Calculated properties

formula  space group  theory  result  measured
NbN  Fm-3m  LDA  energy of formation -1.42 eV/atom  NbN (phase not stated): formation enthalpy -56.2 kcal/mol, or -1.22 eV/atom (298 K)
lead titanate  #38  LDA  volume 12.0 Å³/atom  PbTiO3 (P4mm): volume 12.67 Å³/atom (158 K, diffraction)